DFT results

Calculations on Fe₂Mg₇O₉ (space group Fm3̄m, No. 225) with r2SCAN+U (remark: the magnetic order is undecided) yield a largest atomic moment of 3.47 μB, a magnetisation of 0.54 T and a lead of parallel spins over the best other order of -1 meV per magnetic atom.

Calculations on Ti4Al3Bi (space group P4/nmm) with r2SCAN+rVV10 yield a largest atomic moment of 0.99 μB, a magnetisation of 0.00 T, a size of the spin polarisation at Fermi level of 0.00 % and a lead of parallel spins over the best other order of -11 meV per magnetic atom.

With r2SCAN+rVV10, we obtain for KSe₂ (space group I4/mcm, No. 140) (remark: the magnetic order is undecided) a largest atomic moment of 0.05 μB, a magnetisation of 0.03 T, a size of the spin polarisation at Fermi level of 72 % and a lead of parallel spins over the best other order of 4 meV per magnetic atom.

Calculations on NiAlO₅As (space group C2/c, No. 15) with r2SCAN+U (remark: the magnetic order is undecided) yield a largest atomic moment of 1.69 μB, a magnetisation of 0.00 T and a lead of parallel spins over the best other order of 0.0 meV per magnetic atom.

With DFT (r2SCAN), we obtain for PtY₃ (space group Pnma, No. 62) a largest atomic moment of 0.06 μB, a magnetisation of 0.06 T, a size of the spin polarisation at Fermi level of 15 % and a lead of parallel spins over the best other order of 8 meV per magnetic atom.

Calculations on Ni₄YCa (space group R3̄m, No. 166) with DFT (r2SCAN) yield a largest atomic moment of 0.12 μB, a magnetisation of 0.04 T and a size of the spin polarisation at Fermi level of 29 %.

With DFT (r2SCAN), we obtain for GaNi₃CoGe₃ (space group Pm, No. 6) (remark: the magnetic order is undecided) a largest atomic moment of 0.92 μB, a magnetisation of 0.00 T, a size of the spin polarisation at Fermi level of 0.00 % and a lead of parallel spins over the best other order of -0.6 meV per magnetic atom.

With DFT (r2SCAN), we obtain for Cu₂Zr₂Mg (space group P4/mbm, No. 127) (remark: the magnetic order is undecided) a largest atomic moment of 0.19 μB, a magnetisation of 0.00 T, a size of the spin polarisation at Fermi level of 0.00 % and a lead of parallel spins over the best other order of -3 meV per magnetic atom.

Calculations on Ti₅Gd₇O₂₀ (space group Pm, No. 6) with DFT (r2SCAN) (remark: the magnetic order is undecided) yield a largest atomic moment of 6.87 μB, a magnetisation of 0.16 T and a lead of parallel spins over the best other order of -3 meV per magnetic atom.

With r2SCAN+U, we obtain for GaTi3O8 (space group P-1) (remark: the magnetic order is undecided) a largest atomic moment of 0.66 μB, a magnetisation of 0.08 T and a lead of parallel spins over the best other order of 0.0 meV per magnetic atom.

With hybrid DFT (HSE06), we obtain for Mn3MoO6 (space group R3) a largest atomic moment of 4.21 μB, a magnetisation of 0.00 T and a lead of parallel spins over the best other order of -39 meV per magnetic atom.

In experiments on Ni0.5Pt0.5 (alloy, Fm-3m), the ordered moment is 0.28 μB (for Ni, magnetic diffuse neutron scattering). In experiments on PtNi (disordered, Fm-3m), the saturation moment per atom is 0.25 μB (disordered, vibrating sample magnetometer). With DFT (r2SCAN), we obtain for PtNi (space group I4₁/amd, No. 141) a largest atomic moment of 0.90 μB, a magnetisation of 0.56 T, a size of the spin polarisation at Fermi level of 68 % and a lead of parallel spins over the best other order of 74 meV per magnetic atom.

Calculations on Zr₂NiTe₂ (space group R3̄m, No. 166) with DFT (r2SCAN) (remark: the magnetic order is undecided) yield a largest atomic moment of 0.16 μB, a magnetisation of 0.06 T, a size of the spin polarisation at Fermi level of 38 % and a lead of parallel spins over the best other order of 2 meV per magnetic atom.

Calculations on Ta3Ru8Sn5 (space group R-3m) with DFT (r2SCAN) yield a largest atomic moment of 0.66 μB, a magnetisation of 0.13 T, a size of the spin polarisation at Fermi level of 80 % and a lead of parallel spins over the best other order of 7 meV per magnetic atom.

With DFT (r2SCAN), we obtain for Al₉Nb₂Zr₄Mg₂Sc₂ (space group P6̄m2, No. 187) (remark: the magnetic order is undecided) a largest atomic moment of 0.08 μB, a magnetisation of 0.02 T, a size of the spin polarisation at Fermi level of 8 % and a lead of parallel spins over the best other order of 1 meV per magnetic atom.

Calculations on MgNi21Pt42Ag8 (space group P3m1) with DFT (r2SCAN) yield a largest atomic moment of 1.17 μB, a magnetisation of 0.07 T, a size of the spin polarisation at Fermi level of 15 % and a lead of parallel spins over the best other order of -24 meV per magnetic atom.

Calculations on Al₁₉Cu₆S₃₂ (space group P4̄2m, No. 111) with DFT (r2SCAN) (remark: the magnetic order is undecided) yield a largest atomic moment of 0.11 μB, a magnetisation of 0.01 T and a size of the spin polarisation at Fermi level of 79 %.

With DFT (r2SCAN), we obtain for V₄RhS₈ (space group P1̄, No. 2) a largest atomic moment of 1.41 μB, a magnetisation of 0.00 T and a lead of parallel spins over the best other order of -18 meV per magnetic atom.

Calculations on TcIn₁₄MgO₂₄ (space group P1̄, No. 2) with HSEsol (remark: the magnetic order is undecided) yield a largest atomic moment of 1.78 μB, a magnetisation of 0.07 T and a lead of parallel spins over the best other order of 0.0 meV per magnetic atom.

With DFT (r2SCAN), we obtain for Cu₂Pd₈Mn (space group C2/m, No. 12) a largest atomic moment of 4.17 μB, a magnetisation of 0.00 T, a size of the spin polarisation at Fermi level of 0.00 % and a lead of parallel spins over the best other order of -11 meV per magnetic atom.

With DFT (r2SCAN), we obtain for Fe₂ScSi₂ (space group I4/mmm, No. 139) a largest atomic moment of 2.50 μB, a magnetisation of 0.79 T, a size of the spin polarisation at Fermi level of 7 % and a lead of parallel spins over the best other order of 23 meV per magnetic atom.

Calculations on MnAs₂ (space group Pa3̄, No. 205) with DFT (r2SCAN) yield a largest atomic moment of 3.35 μB, a magnetisation of 0.63 T, a size of the spin polarisation at Fermi level of 73 % and a lead of parallel spins over the best other order of 30 meV per magnetic atom.

With DFT (r2SCAN), we obtain for Ru₂Bi₂O₇ (space group Fd3̄m, No. 227) a largest atomic moment of 0.97 μB, a magnetisation of 0.00 T, a size of the spin polarisation at Fermi level of 0.00 % and a lead of parallel spins over the best other order of -79 meV per magnetic atom.

With DFT (r2SCAN), we obtain for SnW₃V₂ (space group P4/nmm, No. 129) (remark: the magnetic order is undecided) a largest atomic moment of 1.29 μB, a magnetisation of 0.00 T, a size of the spin polarisation at Fermi level of 0.00 % and a lead of parallel spins over the best other order of -3 meV per magnetic atom.